Simulation summary

In₂PAs (P3m1, trigonal) by DFT (PBEsol) -> average volume per atom 26.8 A^3/atom
alpha-Pb3V2O8 (C2) by DFT (PBEsol) -> unit cell dimension a 9.354 Å, lattice parameter b 6.236 Å, lattice constant c 7.438 Å, density 7.314 g/cm3, mean nearest-neighbor separation 1.879 Å, conventional unit cell angle β 117.0 ° [expt.: a = 9.348 Å (diffraction, on the paper's own axes)]
PbCdCoFe (P4mm, tetragonal) by SevenNet-l3i5 (machine-learned potential) -> average volume per atom 17.0 A^3/atom
double perovskite TaScBa₂O₆ (Fm3̄m, cubic) by DFT-LDA (remark: doubtful: it includes the strain energy of another functional's geometry) -> formation energy per atom -3.71 eV atom⁻¹
AlAuF₄ (Cmmm, orthorhombic) by SevenNet-0+D3(BJ) (machine-learned potential) -> lowest zone-center optical phonon frequency (negative if imaginary) -81.00 1/cm
GeSi₂N₄ (P2₁/m, monoclinic), (001)-plane biaxial strain: -1.5% by DFT (PBEsol) (remark: doubtful) -> harmonic mean of the directional hole effective masses 1.320 mₑ, strain energy E_s 6.781 meV atom⁻¹
Ga6P3As2Sb (Cm), +1% biaxial strain in the (010) plane by MACE-MPA-0+D3(BJ) (machine-learned potential) -> average volume per atom 22.6 A^3/atom
ZrHf₂S₆ (R3̄, rhombohedral), (0001) biaxial strain, ε_∥ = +2%, ε_⊥ = 0 by PBE+D3(BJ) -> lowest zone-center optical phonon frequency (negative if imaginary) 54.96 1/cm
Pb₂Ti₂Ca (P4/nmm, tetragonal) by MACE-MPA-0 (machine-learned potential) (remark: doubtful: it relaxed to a cell whose proportions differ from the given one's by over 8%; without LO-TO splitting) -> maximum zone-center phonon frequency (no LO-TO splitting) 193 1/cm
Sc2AlBiO6 (R3) by DFT (PBE) -> harmonic mean of the directional hole effective masses 2.739 mₑ
Ga7AlSb8 (Pmm2), -0.8% biaxial strain in the (001) plane by DFT (PBEsol) -> strain energy E_s 1.069 meV atom⁻¹, mean in-plane stress (negative in compression) -0.694 GPa
Ni₆ScAsP₃ (P6̄m2, hexagonal), +2.4% [0001] uniaxial strain, lateral dimensions fixed by DFT (PBE) -> mean nearest-neighbor separation 2.332 Å, shortest Ni–neighbor distance in the first coordination shell 2.202 Å, first-shell Ni bond distance (max.) 2.797 Å
Al₂PbO₄ (Ama2, orthorhombic) by DFT (PBEsol) (remark: doubtful) -> harmonic mean of the directional hole effective masses 1.691 mₑ
PbCl2, sheet by DFT (r2SCAN) -> electron band mass 0.44 mₑ
AgTa₃ (Pm3̄m, cubic) by DFT (PBE) -> average volume per atom 18.0 A^3/atom
Sn₂ZrPb₃O₉ (Cmmm, orthorhombic) by DFT (PBEsol) -> average volume per atom 13.8 A^3/atom
PdCo₂Fe₃ (Cmmm, orthorhombic), in the unit cell of Fe₃Co₂Ni by DFT (PBE) -> average DOS within approximately ±0.2 eV of the Fermi level 0.953 states/eV per atom, spin polarization ratio near the Fermi energy -72.82 %, largest local spin magnetic moment μ_spin 2.837 μB
Hg₃Cd₃BeS₇ (R3m, rhombohedral) by DFT (PBE) -> calculated E_gap 0.36 eV
L12 Pd₃Fe (Pm3̄m, cubic) by revPBE -> magnetic moment 1.08 μ_B/atom [expt.: saturation moment per atom 1.1 μB (magnetic induction)]
Ta₂AlScO₈ (P2, monoclinic) by DFT (r2SCAN) -> harmonic mean of the directional hole effective masses 1.906 mₑ
CaTlCl₃ (Pm3̄m, cubic), in the unit cell of CsCaCl₃ by MACE-MPA-0 (machine-learned potential) (remark: without LO-TO splitting) -> maximum zone-center phonon frequency (no LO-TO splitting) 228 1/cm
InAgSb₂ (P6̄m2, hexagonal) by DFT-LDA -> average volume per atom 25.3 A^3/atom
In2GaAs3 (Imm2) by PET-OMAD-S (machine-learned potential) -> lowest zone-center optical phonon frequency (negative if imaginary) 49.47 1/cm
TaInO₄ (Cmc2₁, orthorhombic), in the unit cell of TlTaO₄ by DFT (PBE) -> electron band mass 0.45 mₑ